Task: estimate the HSE06 result for YCuPbS3 (space group P21/m).
Answer: mean Pb-site bond distance (CN = 3) 3.025 Å

Task: estimate the LDA result for Sr4N2HCl (space group R-3m).
Answer: calculated direct gap Eg,dir 1.842 eV

Task: estimate the r2SCAN result for Cd3Mg2Cu2As4 (space group P-3m1).
Answer: mean atomic volume 20.0 Å3/atom

Task: estimate the PBEsol result for Rb4MoS4 (space group P-43m) (+3.6% [110]/[001] shear strain).
Answer: magnetic moment 0.22 μB per atom

Q: What does HSE06 give for Nb3TiC2Sn2 (space group P3m1)?
A: The mean atomic volume is 15.5 Å3/atom.

Q: What does rev-vdW-DF2 give for CaB2F8 (space group P-3m1) ((0001) in-plane biaxial strain of +1.6%) (remark: doubtful)?
A: The hole eff. mass (directional harmonic avg.) is 7.070 m0.

Task: estimate the r2SCAN+rVV10 result for Pb3Si5C6Ge2 (space group P3m1).
Answer: formation energy 0.52 eV atom⁻¹

Task: estimate the SevenNet-0 (machine-learned potential) result for Co3GeO4 (space group I-42m).
Answer: shear modulus (VRH average) 14.39 GPa, E_Hill 41.26 GPa, C11 123.6 GPa, C12 94.84 GPa, C13 90.58 GPa and C33 130.6 GPa

Task: estimate the HSE06+D3(BJ) result for Se (space group C2221).
Answer: CBM effective mass 0.71 m0

Task: estimate the revTPSS result for CuGa2PS2 (space group I-4m2).
Answer: CBM effective mass 0.14 m0

Q: What does MACE-MPA-0 (machine-learned potential) give for monoclinic Cr5Te8?
A: The formation energy is -0.24 eV atom⁻¹.

Q: What does PBEsol give for MgSnS2 (space group Pmmm)?
A: The formation energy is -0.90 eV atom⁻¹.

Task: estimate the MACE-MPA-0+D3(BJ) (machine-learned potential) result for Zn2CdSe3 (space group Cmc21).
Answer: mean atomic volume 24.7 Å3/atom

Task: estimate the rSCAN result for Mg4BiSe2Cl (space group I4/mmm) (remark: doubtful: it includes the strain energy of another functional's geometry).
Answer: formation energy -1.09 eV atom⁻¹

Q: What does B3LYP give for Sr2OTe (space group P4/nmm) (at 2 GPa)?
A: The calculated bandgap is 3.26 eV.

Q: What does r2SCAN give for Al4B3P3As4 (space group R3m) (+1.5% strain along [0001], no Poisson relaxation)?
A: The CBM effective mass is 0.32 m0.

Task: estimate the SevenNet-0 (machine-learned potential) result for CaN6 (space group Fddd) ((100) in-plane biaxial strain of -3.6%, no out-of-plane cell relaxation).
Answer: energy difference ΔE with respect to the unstrained lattice 10.45 meV atom⁻¹ and average in-plane stress (tensile positive) -3.629 GPa

Task: estimate the HSE06 result for TaNb2Mo4 (space group R3m).
Answer: formation energy 0.32 eV atom⁻¹

Task: estimate the r2SCAN result for HfZr3Sb2As2 (space group P3m1).
Answer: mean atomic volume 22.2 Å3/atom

Q: What does PBEsol give for K2TeO4 (space group I4/mmm) (remark: without LO-TO splitting)?
A: The highest-frequency Γ mode without LO–TO splitting is 712 cm^-1.

In experiments on MnO2 (P42/mnm), the volume is 9.25 Å³/atom (diffraction).
Q: What does HSE06 give for β-MnO2 (space group P42/mnm)?
A: The mean atomic volume is 9.1 Å3/atom.

Task: estimate the evGW0@r2SCAN result for Zn2Si2As3P (space group C2).
Answer: calculated direct gap Eg,dir 1.741 eV

Q: What does r2SCAN give for Sr2FePtO6 (space group R-3) (lattice fixed to that of Ca2FePtO6)?
A: The magnetic moment is 0.50 μB per atom.

Q: What does PBEsol give for TaAsSe (space group P4/nmm)?
A: The formation energy is -0.25 eV atom⁻¹.